Simulation summary

PBE predicts that tungsten at the molybdenum position (WMo) in double perovskite Ba2FeMoO6 (Fm-3m) (1-in-4 replacement) has a unit-cell edge length a of 8.147 Å, a ⟨d⟩ from the doped site to its 6 NNs of 1.953 Å and a per-atom volume change ΔV/V0 of 0.287 %.

PET-MAD-S 1.6 (machine-learned potential) predicts that silicon at the phosphorus position (SiP) in rhombohedral ordered In0.5Al0.5P0.5Sb0.5 (R3m) (1-in-7 replacement) has a ΔE_sub of 1.43 eV.

r2SCAN predicts that monoclinic KRb5F6 (C2/m) has an atomic volume of 21.8 Å³/atom.

LDA gives the (111) surface of L12 Fe3Ni (Pm-3m) (6.0 Å film) a DOS within ~0.2 eV of EF of 1.497 states/eV per atom, a spin polarisation near the Fermi level of -30.75 % and a maximum local spin moment of 2.452 Bohr magnetons.

PBE+D3(BJ) gives monoclinic ordered Hf0.5Ti0.5S3 (Pm) a heat of formation of -1.25 eV/atom.

PBEsol gives Bi substituting for Ge in GeSi2 (P-3m1) (under +1% of biaxial strain in the (0001) plane ({111} on the underlying cubic axes), 1 in 8) a ΔE_sub of 1.45 eV.

vdW-DF-cx predicts that trigonal ordered MoSe1.5Te0.5 (P3m1) has a calculated largest spacing between adjacent energy levels near the Fermi level of 0.579 eV and a calculated gap between the highest occupied and lowest unoccupied levels of 0.579 eV. Experiment gives MoSe1.5Te0.5 (alloy, P63/mmc) an optical gap of 1.42 eV (1 layer, photoluminescence peak).

PET-OMAD-S (machine-learned potential) gives TiPdSi2 (Pmn21) a heat of formation of -0.62 eV/atom.

r2SCAN predicts that a (100)-oriented surface of tetragonal MgHg2Te3 (I-4m2) (thickness t = 4.6 Å) has an ionisation energy of 5.49 eV.

PBE gives arsenic at the oxygen position (AsO) (next to 1 Ti) in tetragonal ordered BaZr0.5Ti0.5O3 (P4mm) (1-in-24 replacement) a calculated largest spacing between adjacent energy levels near the Fermi level of 0.896 eV and a calculated gap between the highest occupied and lowest unoccupied levels of 0.000 eV. As measured, undoped BaZr0.5Ti0.5O3 (alloy, Pm-3m) has a band gap of 3.3 eV (diffuse reflectance).

PBEsol predicts that In2Ga2TeSe3 (Fmm2) has a calculated E_gap of 0.00 eV.

PET-OMat-S (machine-learned potential) gives monoclinic In5AlP6 (Pm) a transverse acoustic velocity vT in polycrystalline form of 2.778 km/s and a Debye temperature (elastic) of 313.3 K.